Task: estimate the MACE-MPA-0 (machine-learned potential) result for IrPt2NiSi4 in Pm (at 8 GPa).
Answer: average volume per atom 13.8 Å3/atom

Task: estimate the PBEsol result for tetragonal ordered Sr₀.₅Ca₀.₅AlO₃ in P4/mmm, no. 123.
Answer: DOS within ~0.2 eV of EF 0.635 states/eV per atom

Task: estimate the PBEsol result for trigonal ordered In₀.₅Ga₀.₅N in P3m1, no. 156 (-1% uniaxial strain along [0001]) (remark: doubtful: the gap is so narrow that the bands may be inverted).
Answer: directional harmonic mean hole mass ⟨1/mh*⟩⁻¹ 0.156 m₀

Task: estimate the PBEsol result for hexagonal ZrCo₆Ge₆ in P6/mmm, no. 191 (-0.8% biaxial strain in the (11-20) plane).
Answer: DOS within ~0.4 eV of EF 0.676 states/eV per atom

Task: estimate the PBE result for trigonal AlBSb₂ in P3m1, no. 156.
Answer: calculated E_gap 0.00 eV

Task: estimate the RPBE result for orthorhombic RbSrI₃ in Pnma, no. 62 (remark: doubtful).
Answer: directional harmonic mean hole mass ⟨1/mh*⟩⁻¹ 1.099 m₀

Q: What does LDA give for an isolated sheet of MoSSe (remark: doubtful)?
A: The ionisation energy is 6.25 eV.

Q: What does r2SCAN give for rhombohedral Cu₃Zn₂O₅ in R3̄m, no. 166?
A: The DOS within ~0.2 eV of EF is 0.434 states/eV per atom, the electron spin polarization in an energy window around EF is -99.74 % and the largest atomic spin magnetic moment is 0.639 μ_B.

Task: estimate the PBE+U result for tetragonal LiBaMn₂F₁₁ in I4/mcm, no. 140.
Answer: largest atomic spin magnetic moment 2.950 μ_B

Q: What does GW (G0W0@PBE) give for beta-gallium monoselenide (+3.38% shear strain between [1-100] and [0001])?
A: The calculated E_gap is 1.78 eV.
Experimentally, unstrained GaSe (P63/mmc) has a band gap of 2.0 eV.

Q: What does PET-OMat-S (machine-learned potential) give for rhombohedral ordered Ge₀.₃Si₀.₇ in R3m, no. 160 (+3% biaxial strain in the (0001) plane, other dimensions held)?
A: The E_strain is 22.63 meV atom⁻¹ and the mean in-plane normal stress in the tension-positive convention is 5.349 GPa.

Q: What does r²SCAN+rVV10 give for trigonal AlB₃N₂Sb₂ in P3m1, no. 156?
A: The E_form is 0.28 eV atom⁻¹.